{"compound": "elpasolite K2NaAlF6", "method": "DFT-PBE", "cell volume per atom [Å3/atom]": 14.1, "expt.": "volume 13.36 Å³/atom (diffraction)"}
{"compound": "forsterite (Mg2SiO4)", "space_group": "Pnma", "method": "DFT-r2SCAN", "cell volume per atom [Å3/atom]": 10.3, "expt.": "volume 10.34 Å³/atom (diffraction)"}
{"compound": "Pb2SSe", "space_group": "P4/nmm, no. 129", "system": "(001) in-plane biaxial strain of -1.5%", "method": "GLLB-SC", "electron effective mass [mₑ]": 0.17}
{"compound": "Cs2HfS3", "space_group": "P21/m, no. 11", "system": "-0.75% strain applied along the [001] axis", "method": "DFT-PBEsol", "cell volume per atom [Å3/atom]": 28.4}
{"compound": "GeSi9", "space_group": "I-4m2", "method": "DFT-PBEsol", "ΔHf [eV per atom]": 0.00}
{"compound": "Cd4SSe2Te", "space_group": "P3m1, no. 156", "method": "DFT-PBEsol", "unit-cell edge length a [Å]": 4.330, "lattice parameter c [Å]": 28.34, "density ρ [g/cm^3]": 5.538, "mean nearest-neighbour distance [Å]": 2.628}
{"compound": "NiGe", "space_group": "P63/mmc, no. 194", "method": "DFT-PBEsol", "cell volume per atom [Å3/atom]": 13.6, "expt.": "NiGe (Pnma): volume 13.40 Å³/atom (diffraction)"}
{"compound": "Hf3Ni3GeSi2", "space_group": "P-62m, no. 189", "system": "at 12 GPa", "method": "SCAN", "density of states within about 0.2 eV of the Fermi energy [states/eV per atom]": 0.405}
{"compound": "TaP", "space_group": "P-6m2, no. 187", "method": "DFT (LDA)", "ΔHf [eV per atom]": -1.04}
{"compound": "TaVO4", "space_group": "Cmmm", "method": "DFT-PBE", "ΔHf [eV per atom]": -2.58}
{"compound": "HfCrN2", "space_group": "P-6, no. 174", "method": "SevenNet-l3i5 (machine-learned potential)", "cell volume per atom [Å3/atom]": 11.1}
{"compound": "CsPbBrCl2", "space_group": "P4/mmm, no. 123", "system": "+2.25% strain applied along the [001] axis", "method": "PET-MAD-S 1.6 (machine-learned potential)", "energy difference ΔE with respect to the unstrained lattice [meV atom⁻¹]": 2.686, "σ (uniaxial, tension positive) [GPa]": 0.975}
{"compound": "wurtzite ZnO", "space_group": "P63mc", "system": "-1.5% biaxial strain in the (11-20) plane", "method": "DFT-PBE", "cell volume per atom [Å3/atom]": 12.2, "expt.": "unstrained ZnO (P63mc): volume 11.90 Å³/atom (298 K, diffraction)"}
{"compound": "NaCl-type LuSe", "method": "DFT-PBE", "remark": "without LO-TO splitting", "highest phonon wavenumber at q = 0 (without LO–TO splitting) [cm⁻¹]": 181}
{"compound": "alpha-Ti", "space_group": "P63/mmc, no. 194", "system": "+2.4% (0001) biaxial strain, out-of-plane dimension fixed", "method": "DFT-PBEsol", "lowest optical phonon frequency at Γ (imaginary shown as negative) [cm⁻¹]": 133.1}
{"compound": "Li3SbO4", "space_group": "I4/mmm, no. 139", "method": "DFT-PBEsol", "electron effective mass [mₑ]": 0.58}
{"compound": "S", "space_group": "P3221, no. 154", "method": "DFT-HSE06", "theoretical E_gap [eV]": 2.96, "expt.": "S (Fddd): band gap 2.6 eV (300 K)"}
{"compound": "GaAl2Sb3", "space_group": "I-4m2", "method": "DFT (LDA)", "theoretical E_gap [eV]": 0.59}
{"compound": "GeSi3C4", "space_group": "R3m", "method": "optB88-vdW", "remark": "doubtful: it relaxed to a cell whose proportions differ from the given one's by over 8%", "density of states within about 0.2 eV of the Fermi energy [states/eV per atom]": 0.146}
{"compound": "RuO4", "space_group": "C2/c, no. 15", "method": "HSE06@PBE", "theoretical E_gap [eV]": 3.70}
{"compound": "defect chalcopyrite HgAl2Se4", "method": "HSE06@PBE", "theoretical minimum direct band gap [eV]": 2.394}
{"compound": "LaYNi2O6", "space_group": "P4/mmm, no. 123", "method": "DFT-PBEsol", "remark": "doubtful: it includes the strain energy of another functional's geometry", "ΔHf [eV per atom]": -2.27}
{"compound": "WMoSe4", "space_group": "P-3m1, no. 164", "system": "(0001) in-plane biaxial strain of +1.5%", "method": "rev-vdW-DF2", "cell volume per atom [Å3/atom]": 21.0}
{"compound": "MgTiGeO5", "space_group": "Amm2", "system": "+2.4% biaxial strain in the (010) plane", "method": "DFT-PBEsol", "energy difference ΔE with respect to the unstrained lattice [meV atom⁻¹]": 9.616, "mean in-plane normal stress in the tension-positive convention [GPa]": 5.563}
{"compound": "ScBN2", "space_group": "P-6m2, no. 187", "method": "rev-vdW-DF2", "cell volume per atom [Å3/atom]": 14.2}
{"compound": "CSi3O8", "space_group": "Fmm2, no. 42", "method": "SevenNet-l3i5 (machine-learned potential)", "lowest optical phonon frequency at Γ (imaginary shown as negative) [cm⁻¹]": -165.4}
{"compound": "Fe2PCl", "space_group": "P3m1, no. 156", "system": "fixed Co2PCl cell", "method": "DFT-PBE", "density of states within about 0.2 eV of the Fermi energy [states/eV per atom]": 0.710, "DOS spin polarization near EF [%]": -74.84, "max. atomic spin moment ms [Bohr magnetons]": 2.893}
{"compound": "Li3Hg", "space_group": "Pm-3m", "system": "on the lattice of Ag3Hg", "method": "r2SCAN+rVV10", "density of states within about 0.2 eV of the Fermi energy [states/eV per atom]": 0.353, "⟨vF⟩ [10⁵ m/s]": 8.700}
{"compound": "Mg3CdZn4O8", "space_group": "Pm, no. 6", "system": "at 6 GPa", "method": "PET-OMAD-S+D3(BJ) (machine-learned potential)", "cell volume per atom [Å3/atom]": 11.6}
{"compound": "InSbSeTe2", "system": "sheet, on the lattice of BiSbSeTe2", "method": "revTPSS", "theoretical E_gap [eV]": 0.62}
{"compound": "PtCu4", "space_group": "Immm", "system": "+1.6% biaxial strain in the (001) plane", "method": "MACE-MPA-0 (machine-learned potential)", "energy difference ΔE with respect to the unstrained lattice [meV atom⁻¹]": 4.555, "mean in-plane normal stress in the tension-positive convention [GPa]": 3.504}
{"compound": "SnS", "system": "two-dimensional crystal", "method": "revPBE", "E_vac − E_CBM [eV]": 2.94}